Calculated properties

## orthorhombic AlAs in Cmcm, no. 63
WC results
density of states within about 0.4 eV of the Fermi energy: 0.355 states/eV per atom

## orthorhombic VW₂NbS₈ in Pmm2, no. 25
PBE+D3(BJ) results
magnetic moment per atom: 0.10 μB per atom

## tetragonal ScInN₂ in P4/mmm, no. 123, +1.2% uniaxial strain along [110]
hybrid DFT (HSE06) results
theoretical energy gap: 1.37 eV

## rhombohedral Mg₆CuS₇ in R-3m, no. 166
MACE-MPA-0 (machine-learned potential) results
elastic stiffness coefficient c11: 90.77 GPa
elastic stiffness coefficient c12: 85.86 GPa
elastic stiffness coefficient c13: 43.12 GPa
elastic stiffness coefficient c33: 132.1 GPa
elastic stiffness coefficient c44: -40.37 GPa

## tetragonal InTaN₂F₂ in P-4m2, no. 115
DFT (PBE) results
remark: without LO-TO splitting
highest Γ-point phonon frequency: 578 1/cm

## trigonal W₄S₃Se₅ in P3m1, no. 156, +1% biaxial strain in the (0001) plane
GFN1-xTB (tight binding) results
energy difference ΔE with respect to the unstrained lattice: 2.404 meV atom⁻¹
average of the two in-plane principal stresses (tension taken as positive): 2.084 GPa

## trigonal In₃Al₂GaO₉ in P-3m1, no. 164
MACE-MPA-0 (machine-learned potential) results
softest optical mode frequency at q = 0 (negative if unstable): -327.6 1/cm

## tetragonal Ni₃Fe in I4/mmm, no. 139, -0.75% uniaxial strain along [110]
MACE-MPA-0 (machine-learned potential) results
average volume per atom: 11.1 Å3/atom
lab value: unstrained Ni3Fe (Pm-3m): volume = 11.14 Å³/atom (diffraction)